Calculated properties

| Formula | Space group | Method | Remark | Formation energy from the elements [eV per atom] | observed |
|---|---|---|---|---|---|
| In5GaAs6 | Pm | PET-OMat-S (machine-learned potential) | - | -0.24 | - |
| Pb2In2Se5 | No. 164 | rev-vdW-DF2 | - | -0.50 | - |
| Tl2Na3Ag3Se4 | No. 8 | DFT (r2SCAN) | doubtful: it includes the strain energy of another functional's geometry | -0.59 | - |
| Ni2STe | P-6m2 | SevenNet-l3i5 (machine-learned potential) | - | -0.16 | - |
| SnGeSe2 | P4/mmm | DFT (PBE) | - | -0.31 | - |
| CdTe | P63/mmc | DFT (LDA) | - | -0.20 | CdTe (F-43m): formation enthalpy = -101 kJ/mol, or -0.523 eV per atom (at 298 K, by metal solution calorimetry) |
| NaCl-type KH | - | DFT (PBEsol) | - | -0.23 | formation enthalpy = -14.5 kcal/mol, or -0.314 eV/atom (single crystal) |
| SnGe | No. 194 | DFT (PBEsol) | - | 0.14 | - |